Computed values

ordered Si0.5Sn0.5 (P6_3mc, #186) was studied in GFN1-xTB (tight binding), where its GH equals 21.87 GPa, its E_Hill equals 58.85 GPa, its C11 equals 90.68 GPa, its C12 equals 51.54 GPa, its C13 equals 41.53 GPa and its C33 equals 123.9 GPa.

beta-quartz SiO2 (biaxially strained by -2% in the (0001) plane) was studied in PET-MAD-S 1.6 (machine-learned potential), where its V/N equals 13.4 Å3/atom. As measured, unstrained SiO2 (P6222) has a volume of 13.23 Å³/atom (diffraction).

YTaO4 (P2_1, #4) (+2% (001) biaxial strain, out-of-plane dimension fixed) was studied in PET-OMat-S+D3(BJ) (machine-learned potential), where its energy relative to the unstrained structure equals 13.19 meV/atom and its mean in-plane stress (negative in compression) equals 8.377 GPa.

Within PBEsol, ordered Ti0.5Hf0.5Ge (P-6m2, #187) is found to have a bulk modulus B of 126 GPa.

Within r²SCAN, ordered CdS0.75Se0.25 (C2/m, #12) (-1.5% (001) biaxial strain, out-of-plane dimension fixed) is found to have a mean in-plane stress (negative in compression) of -3.003 GPa.

Na3Fe3MnO8 (R-3m, #166) was studied in r²SCAN, where its magnetization M equals 0.80 Bohr magnetons per atom.

Within GLLB-SC, Pb2MoWO8 (I-4) is found to have an effective mass of electrons of 1.63 m_0.

Within PET-OMAD-S (machine-learned potential), ordered Na0.5Li0.5S (P6_3/mmc, #194) (biaxially strained by +1.5% in the (0001) plane) is found to have an energy relative to the unstrained structure of 1.845 meV/atom and a mean in-plane stress (negative in compression) of 1.017 GPa.

Within PBE, Cr3Si-type V3As (biaxially strained by +1% in the (110) plane) (remark: without LO-TO splitting) is found to have a highest-frequency Γ mode without LO–TO splitting of 284 1/cm.

Within SevenNet-0+D3(BJ) (machine-learned potential), TiSnS4 (P-3m1, #164) (biaxially strained by +1.6% in the (0001) plane) is found to have a V/N of 20.7 Å3/atom.

SrTiO3 (Amm2, #38) was studied in PBE, where its density equals 4.941 g/cm³, its average nearest-neighbor distance ⟨dNN⟩ equals 2.062 Å, its lattice parameter a equals 3.930 Å, its b lattice parameter equals 5.592 Å, its unit-cell parameter c equals 5.612 Å and its mean Sr-site bond distance (CN = 12) equals 2.795 Å. Experimentally, SrTiO3 (Pm-3m) has a density of 5.13 g/cm³ (synthetic).

Within GFN1-xTB (tight binding), beta-Si3N4 (P6_3/m, #176) (-0.75% uniaxial strain parallel to [0001]) is found to have a calculated minimum direct band gap of 5.136 eV. Measurements on unstrained Si3N4 (c (cubic), Fd-3m) find a band gap of 4.8 eV.

ordered TaWGe0.5Si3.5 (Imm2, #44) was studied in r²SCAN, where its calculated Eg equals 0.00 eV.

Within PBEsol+D3, zinc-blende BeSe (F-43m, #216) is found to have a bulk modulus B of 82 GPa. When it is measured, the bulk modulus is 92 GPa (zincblende).

ordered Sc0.5Al0.5N (P3m1, #156) (under 20 GPa pressure) was studied in PET-MAD-S 1.6+D3(BJ) (machine-learned potential), where its V/N equals 10.6 Å3/atom.

Within optB88-vdW, ZrSSe (P3m1, #156) is found to have a GH of 23.73 GPa, an E_Hill of 58.69 GPa, a C11 of 124.1 GPa, a C12 of 27.37 GPa and a C13 of 11.17 GPa.

Within PBEsol, WS3 (P6/mmm, #191) is found to have a density of 4.263 g/cm³, an average nearest-neighbor distance ⟨dNN⟩ of 2.323 Å, a lattice parameter a of 9.028 Å, a unit-cell parameter c of 4.637 Å and a mean S-site bond distance (CN = 2) of 2.325 Å.

ordered MgSn0.5Ge0.5O3 (R3, #146) (under 8 GPa pressure) was studied in GW (G0W0 from PBE), where its calculated minimum direct band gap equals 5.886 eV.

Within PBE, TiWO5 (Amm2, #38) is found to have an electronic density of states near the Fermi level (within about 0.2 eV) of 0.085 states/eV per atom.

HfMoSe3Te (P3m1) (+2% biaxial strain in the (0001) plane) was studied in rev-vdW-DF2, where its lattice parameter a equals 3.550 Å, its unit-cell parameter c equals 13.28 Å, its density equals 7.320 g/cm³, its average nearest-neighbor distance ⟨dNN⟩ equals 2.659 Å, its minimum distance from Hf to its nearest neighbors equals 2.628 Å and its first-shell Hf bond distance (max.) equals 2.901 Å.

ordered Cd0.5Zn0.5Se (P3m1, #156) was studied in GW (G0W0 from PBE), where its calculated Eg equals 1.59 eV. When Cd0.5Zn0.5Se (alloy, F-43m) is measured, the band gap is 2.1 eV (experimental value quoted from Adachi's 2009 compilation).

Within r²SCAN+D3(BJ)-ATM, ordered In0.25Ga0.75Te0.25Se0.75 (P3m1, #156) (+1.2% shear, axes [1-100] and [11-20]) is found to have an effective mass of electrons of 0.14 m_0.

Within PBEsol, ordered CaHf0.5Zr0.5O3 (P4/mmm, #123) is found to have a formation energy of -3.29 eV/atom.

Within r²SCAN, a free-standing 2D crystal of MoSeTe is found to have an EA of 3.89 eV.